Q: What does rVV10 give for NbTe2Zr2 (I4/mmm, #139)?
A: The formation energy from the elements is -0.6 eV/atom.

Q: What does SevenNet-l3i5 (machine-learned potential) give for Ba2O6ScTi (Fm-3m, #225) (remark: without LO-TO splitting)?
A: The maximum zone-center phonon frequency (no LO-TO splitting) is 699 cm-1.

Task: estimate the r2SCAN result for As2Os3 (P-3m1, #164) (+4.5% [0001]/[11-20] shear strain) (remark: without LO-TO splitting).
Answer: maximum zone-center phonon frequency (no LO-TO splitting) 286 cm-1

As measured, PbTe (Fm-3m) has a volume of 33.73 Å³/atom (diffraction).
Q: What does MS2 give for PbTe (P63/mmc)?
A: The V/N is 34 Å^3/atom.

Task: estimate the r2SCAN result for BiGaGe2Te5 (Cm, #8).
Answer: average of the 6 shortest interatomic distances from the Ga site 3.020 Å

Task: estimate the WC result for AuLu2Zn (Pm, #6) (keeping the Y2AuZn lattice).
Answer: calculated band gap Eg 0.0 eV

Q: What does r2SCAN give for ordered In0.4Ga0.4Al0.2As (R3m, #160)?
A: The V/N is 25 Å^3/atom.

Task: estimate the HSE06 result for AlFeO3 (Amm2) (remark: not the ground state; doubtful).
Answer: bulk elastic modulus 170 GPa

Q: What does HSE06+BSE give for AlLaLi2O4 (I-42m, #121) ((110) biaxial strain, ε = +2.4%) (remark: doubtful)?
A: The electron–hole binding energy of the lowest direct excitonic state is 0.980 eV, the spectral position of the lowest-energy bright exciton is 5.724 eV and the n at 589 nm including e–h interaction is 1.965.

Q: What does r²SCAN+rVV10 give for ordered KCl0.5Br0.5 (R-3m, #166)?
A: The V/N is 33 Å^3/atom.

Q: What does MACE-MPA-0 (machine-learned potential) give for Cd5MgS4Te2 (P3m1, #156)?
A: The formation energy from the elements is -0.7 eV/atom.

Task: estimate the r2SCAN result for CaF6Pb (R-3, #148).
Answer: effective mass of electrons 1.04 m_0